First-principles data

DFT-PBE run on A15 CoV3 finished: lattice parameter a = 4.648 Å, calculated density = 7.004 g/cc, ⟨d_NN⟩ = 2.393 Å; vs expt.: a = 4.675 Å (cubic)
DFT-PBE run on rhombohedral CuGaO2 (space group R3m) finished: lattice parameter a = 3.291 Å, c = 16.05 Å, calculated density = 5.467 g/cc, ⟨d_NN⟩ = 1.925 Å, minimum first-shell distance around Ga = 1.865 Å, d_max from Ga to its first coordination shell = 1.987 Å; vs expt.: CuGaO2 (R-3m): density = 6.034 g/cm³ (X-ray)
DFT-PBE run on tetragonal PbSn (space group I-4m2), at p = 4 GPa finished: lattice parameter a = 5.957 Å, c = 3.219 Å, calculated density = 9.477 g/cc, ⟨d_NN⟩ = 3.085 Å, minimum first-shell distance around Pb = 3.085 Å, d_max from Pb to its first coordination shell = 3.219 Å
DFT-PBEsol run on orthorhombic AlNbO2Se2 (space group Cmmm) finished: lattice parameter a = 6.154 Å, cell parameter along the b axis = 8.728 Å, c = 3.405 Å, calculated density = 5.627 g/cc, ⟨d_NN⟩ = 2.119 Å
DFT-PBEsol run on LaAs2AlO6 (space group R3), at 7.5 GPa finished: lattice parameter a = 5.621 Å, c = 13.14 Å, calculated density = 5.703 g/cc, ⟨d_NN⟩ = 1.917 Å, mean distance between the As site and its first-shell neighbors = 2.056 Å
DFT-PBEsol run on monoclinic ordered Ta0.125Nb0.875N (space group P2/m) finished: lattice parameter a = 5.385 Å, cell parameter along the b axis = 3.086 Å, c = 10.27 Å, calculated density = 9.318 g/cc, ⟨d_NN⟩ = 2.159 Å, lattice angle β of the conventional cell = 99.93 deg
DFT-PBEsol run on orthorhombic B2CoW2 (space group Immm), at p = 2 GPa finished: lattice parameter a = 3.158 Å, cell parameter along the b axis = 4.520 Å, c = 7.036 Å, calculated density = 14.82 g/cc, ⟨d_NN⟩ = 2.089 Å, minimum first-shell distance around W = 2.319 Å; vs expt.: B2CoW2 (Immm): a = 3.177 Å (quoted experimental cell, on the paper's own axes)
DFT-PBEsol run on CaCdAsI (space group Pmm2), +2% uniaxial strain along [001] finished: lattice parameter a = 4.573 Å, cell parameter along the b axis = 4.814 Å, c = 6.794 Å, calculated density = 3.934 g/cc, ⟨d_NN⟩ = 2.746 Å, minimum first-shell distance around Cd = 2.539 Å
DFT-r2SCAN run on GeSnSTe (space group P4/mmm), at 4 GPa finished: lattice parameter a = 4.152 Å, c = 5.716 Å, calculated density = 5.913 g/cc, ⟨d_NN⟩ = 2.858 Å, minimum first-shell distance around Sn = 2.858 Å, d_max from Sn to its first coordination shell = 2.936 Å
DFT-PBEsol run on Pb2SnTiO6 (space group P4mm) finished: lattice parameter a = 5.614 Å, c = 4.176 Å, calculated density = 8.540 g/cc, ⟨d_NN⟩ = 2.047 Å, minimum first-shell distance around Ti = 1.754 Å, d_max from Ti to its first coordination shell = 1.964 Å
DFT-PBEsol run on W2MoO9 (space group Cmmm) finished: lattice parameter a = 7.393 Å, cell parameter along the b axis = 12.77 Å, c = 3.796 Å, calculated density = 5.629 g/cc, ⟨d_NN⟩ = 1.898 Å
rev-vdW-DF2 run on SnGeSSe (space group Pm), +1% biaxial strain in the (001) plane finished: lattice parameter a = 8.925 Å, cell parameter along the b axis = 3.983 Å, c = 11.05 Å, calculated density = 5.114 g/cc, ⟨d_NN⟩ = 2.583 Å, minimum first-shell distance around Se = 2.583 Å